Formula	Space group	System	Theory	Calculated bandgap energy [eV]	experiment
Cr5B3	I4/mcm, #140	uniaxial strain ε = -1.2% along [001]	DFT (PBEsol)	0.0	unstrained Cr5B3 (I4/mcm): band gap = 0 eV (metallic, no gap)
Ti4Co7Ge3Si3	R3m, #160	-	DFT (r2SCAN)	0.0	-
WMoS2Se2	P3m1	-	SCAN	0.2	WMoS2Se2 (alloy, P63/mmc): optical gap = 1.74 eV (nanostructure, UV-Vis absorbance)
Hf3Nb2C5	R-3m	-	DFT (PBEsol)	0.0	-
CaMg2Bi2	P-3m1, #164	-	hybrid DFT (HSE06)	1.1	-
PbFCl-type BaFI	-	uniaxial strain ε = -2.25% along [110]	HSEsol	5.0	-
In3ScAl2N6	Cm, #8	keeping the In3GaAl2N6 lattice	DFT (PBEsol)	1.1	-
LaYAl2O6	I-42m, #121	(001)-plane biaxial strain: -1.5%, cell clamped out of plane	DFT (LDA)	3.5	-